crystal; space group; case; functional; remark; result; expt.
rock-salt MnO; Fm-3m, cubic; -; RPBE; not the ground state; calculated energy gap 0.0 eV; band gap = 3.9 eV
CaHfAg₂Sn₄; P4/mmm, tetragonal; -; DFT (PBEsol); -; ΔE_f -0.3 eV atom⁻¹; -
CsKMgSe2; P-4m2; at 1.5 GPa; r2SCAN meta-GGA; -; mean atomic volume 33 Å³ per atom; -
TaMoS2Se2; P-6m2; +3% uniaxial strain along [1-100]; PBE+D3(BJ); -; "cell parameter a 3.358 angstrom; c lattice constant 12.27 angstrom; calculated density 7.047 g cm⁻³; average nearest-neighbor distance ⟨d_NN⟩ 2.497 angstrom; minimum distance from Mo to its nearest neighbors 2.528 angstrom; maximum first-shell bond length around molybdenum 2.552 angstrom"; -
Mg₂Mn₂N; P4/mmm, tetragonal; ε_[100] = +1%, uniaxial; DFT (PBE); not the ground state; mean atomic volume 14 Å³ per atom; -
B2 TiCu; -; starting prototype: CsCl; r2SCAN meta-GGA; -; total magnetic moment per atom 0.5 Bohr magnetons per atom; -
B3 ZrC; -; -; revPBE; doubtful: it includes the strain energy of another functional's geometry; E − E_rocksalt 592.7 meV per atom; -
ordered ZrS₁.₅Se₀.₅; P3m1, trigonal; -; DFT-LDA; doubtful: the gap is so narrow that the bands may be inverted; effective mass of electrons 0.48 mₑ; -
Sc₄InAlN₆; C2/m, monoclinic; ε_[001] = +2%, uniaxial; PET-OMat-S (machine-learned potential); -; "E_strain 4.451 meV per atom; σ_uniaxial (tensile > 0) 6.253 GPa"; -
LaB₆; Pm-3m, cubic; under an applied pressure of 6 GPa; rSCAN; -; calculated energy gap 0.0 eV; -
GaSb₃N₄; P-43m, cubic; -; DFT (PBEsol); -; mean atomic volume 16 Å³ per atom; -
AlV; P-6m2; -0.75% biaxial strain in the (0001) plane; DFT (PBEsol); -; ε_⊥ (normal to the (0001) plane) 0.307 %; -